Computed values

r2SCAN meta-GGA predicts that the (001) surface of rutile GeO2 (P42/mnm) (5.8 Å film) has a VBM depth below vacuum of 8.5 eV.
MS2 gives AlSc₃ (#194) a N(E) within ~0.4 eV of E_F of 1.221 states/eV per atom.
r2SCAN meta-GGA predicts that the Al_Si defect (next to 5 Si, 1 Ta and 4 W) in Si₈TaW₃ (#69) (1 out of 16) has a N(E) within ~0.4 eV of E_F of 0.237 states/eV per atom.
DFT-LDA gives Al₂Ru(111) surface (#225) (slab thickness = 13.3 Å) a N(E) within ~0.2 eV of E_F of 0.391 states/eV per atom.
PW91 gives LuNaO₂(001) surface (#141) (slab thickness = 7.5 Å) a VBM depth below vacuum of 4.3 eV.
r2SCAN meta-GGA predicts that the Si_B defect in a sheet of boron nitride (25% Si-doped) has a total spin magnetic moment of the cell of 1 μ_B and a maximum spin magnetic moment on a single atom of 0.097 μ_B.
revTPSS gives niobium iron antimonide (#216) a calculated minimum direct band gap of 1.239 eV.
r2SCAN meta-GGA gives GeLaO₈SiTa (#119) (remark: doubtful: it includes the strain energy of another functional's geometry) a formation energy per atom of -2.8 eV atom⁻¹.
DFT (PBE) gives the (010) surface of Hg2ZnTe3 (Imm2) (13.7 Å film) a surface energy per unit area of 0.1 J m-2.
DFT-LDA gives palladium(001) surface (slab thickness = 11.7 Å) a calculated energy gap of 0.0 eV. In the lab, bulk Pd (Fm-3m) shows a band gap of 0 eV (a metal, no gap).
r2SCAN meta-GGA gives Ge₂Hf₃(100) surface (#127) (slab thickness = 10.6 Å) a work function Φ of 3.9 eV.
RPBE gives bcc indium(110) surface (slab thickness = 10.8 Å) (remark: doubtful: it includes the strain energy of another functional's geometry) a surface energy per unit area of 0.2 J m-2. Measurements on In (I4/mmm) find a mean surface energy of 0.63 J/m² (generally measured just below melting point).
DFT (PBEsol) predicts that the O_N defect (site 1 of 4) in AlB₅N₆ (#146) (1 out of 24) has a calculated largest gap near E_F of 3.242 eV and a calculated highest occupied to lowest unoccupied eigenvalue gap of 0.854 eV.
DFT (PBE) gives a nanosheet of Pt₃SSe₅ (#157) (N = 2 layers) a calculated energy gap of 0.3 eV.
DFT (PBE) gives BrCl₅RbTl₅ (#47) a lattice parameter a of 4.657 angstrom, a b lattice parameter of 6.637 angstrom and a unit-cell edge length c of 13.99 angstrom.
DFT (PBE) gives O₄TiV (#113) a magnetic moment of 0.2 μB per atom.
DFT (PBEsol) predicts that a film, in (001) orientation, of tantalum monocarbide (approx. thickness 9 Å, Nb instead of the outermost Ta) has a N(E) within ~0.2 eV of E_F of 0.420 states/eV per atom.
r²SCAN+D3(BJ)-ATM predicts that the Cd_Ga defect in AlGaInP₃ (#20) (1 out of 4) has a calculated largest gap near E_F of 1.755 eV and a calculated highest occupied to lowest unoccupied eigenvalue gap of 0.000 eV.
WC predicts that BaPtSb (#187) (remark: doubtful) has a N(E) within ~0.4 eV of E_F of 0.566 states/eV per atom.
vdW-DF-C09 gives NiO₈Ta₂Ti (#44) a maximum spin magnetic moment on a single atom of 1.519 μ_B.
DFT (PBE) predicts that the Al_Si defect in CoNi₃Si₈ (#221) (12.5% Al-doped) (remark: doubtful) has a N(E) within ~0.4 eV of E_F of 0.227 states/eV per atom.
DFT-LDA gives ordered ZnIn₀.₅Ga₀.₅AlO₄ (#12) (remark: doubtful) a hole effective mass m_h* harmonically averaged over directions of 2.071 m_e.
PBE+D3(BJ) predicts that a nanosheet of h-gallium(II) telluride (1 monolayer) has an EA of 3.8 eV.
PBE+D3 predicts that a neutral Sn vacancy in SnGeO4 (Pnc2) (24-atom cell) has a total spin magnetic moment of the cell of 4 μ_B and a maximum spin magnetic moment on a single atom of 0.597 μ_B.
PET-OMat-S (machine-learned potential) gives the neutral Bᵢ defect in PtRh (#123) (Rh-rich environment, 32 atoms per supercell) a defect formation enthalpy ΔH_f of -0.3 eV.
DFT (PBEsol) gives zirconium mononitride(101̄0) surface (#194) (slab thickness = 11.0 Å) a work function Φ of 4.0 eV. Measurements on ZrN (Fm-3m) find a work function of 3.9 eV.
WC gives a nanosheet of BrCdCl₃Mn (remark: doubtful) an EA of 4.2 eV.
PBE+D3(BJ) predicts that a nanosheet of ordered W₀.₅Mo₀.₅S₁.₂₅Te₀.₇₅ (#8) (1 monolayer) has a formation energy per atom of -0.5 eV atom⁻¹.
MACE-MPA-0 (machine-learned potential) predicts that Cu₂GeO₄ (#121) has an elastic tensor component C44 of 32.54 GPa.
DFT (PBEsol) predicts that strontium chloride (#58) has a volume per atom of 33 A^3/atom. In experiments on SrCl2 (Fm-3m), the volume is 28.30 Å³/atom (diffraction).
HSE06@PBE gives SiSe2 (Ibam) a calculated largest gap near E_F of 2.384 eV and a calculated highest occupied to lowest unoccupied eigenvalue gap of 2.384 eV. In experiments on SiSe2 (phase not stated), the band gap is 2.4 eV.
optB88-vdW gives zinc-blende Si₀.₅Ge₀.₅(110) surface (#216) (9.8-Å-thick slab passivated with hydrogen) a VBM depth below vacuum of 4.6 eV.